Computed values

| Formula | Space group | Method | Remark | Result | expt. |
|---|---|---|---|---|---|
| LaAl₂N₃ | Cmc2₁ | HSE06 hybrid DFT | - | calculated energy band gap 2.79 eV | - |
| Rb2SrB3CN2 | P1 | r2SCAN+rVV10 | - | formation energy -0.71 eV per atom | - |
| Sc4Sn3O12 | P-1 | a search for surface states (r2SCAN) | may differ on a face or cut of like energy | calculated total extent of surface states into the band gap 0.52 eV; calculated extension of filled surface states into the gap from the valence band edge 0.30 eV; calculated extension of empty surface states into the gap from the conduction band edge 0.23 eV | - |
| Li2H4TeO6 | C2/c | r2SCAN+rVV10 | - | formation energy -1.44 eV per atom | - |
| platinum monogermanide | C222₁ | r2SCAN meta-GGA | - | formation energy -0.44 eV per atom | PtGe (Pnma): formation enthalpy -91 kJ/mol (by direct synthesis calorimetry) |
| PtGe₁₁O₂₄ | C2 | r2SCANh | - | D_calc 6.94 g/cm³ | - |
| CuTaO₃ | R-3c | r2SCAN meta-GGA | - | formation energy -2.23 eV per atom | - |
| HfZrPd₂Au₄(010) | P2/c | r2SCAN meta-GGA | on (010), nearest to Zr | DFT-r2SCAN reaction barrier for H₂ dissociation starting from the free molecule and clean surface 0.08 eV; r²SCAN barrier height ΔE‡ for dissociating adsorbed H₂ 0.41 eV; H₂ dissociation TS energy (r2SCAN) 0.08 eV | - |
| potassium gallium disulfide | I-42d | r2SCAN+rVV10 | - | D_calc 2.92 g/cm³; energy relative to competing phases 56 meV atom⁻¹; cohesive energy (E_coh) 3.72 eV per atom | - |
| Os₂TiGe | Fm-3m | r2SCAN meta-GGA | - | shear modulus 133 GPa; Young modulus 344 GPa | - |
| Bi₂Ga₄O₉ | Pbam | r2SCAN+rVV10 | - | bulk modulus B0 108 GPa | bulk modulus 102 GPa (synchrotron powder XRD in diamond anvil cell) |
| magnesium tungsten oxide(100) | P-1 | r2SCAN meta-GGA | - | ionisation energy 7.80 eV | - |
| TiZnGa₂ | P4₂/mmc | r2SCAN meta-GGA | - | D_calc 7.07 g/cm³; energy relative to competing phases -8 meV atom⁻¹; cohesive energy (E_coh) 3.37 eV per atom; DOS at EF 0.27 per eV per atom | - |
| LiZn8GaSe2S8 | P21 | r2SCAN meta-GGA | - | bulk modulus B0 68 GPa | - |
| spinel zinc gallium oxide | - | r2SCAN+rVV10 | - | calculated energy band gap 3.24 eV | - |
| Cs₆Sb₂Se₇ | P2₁ | HSE06+D3 | - | formation energy -1.07 eV per atom | - |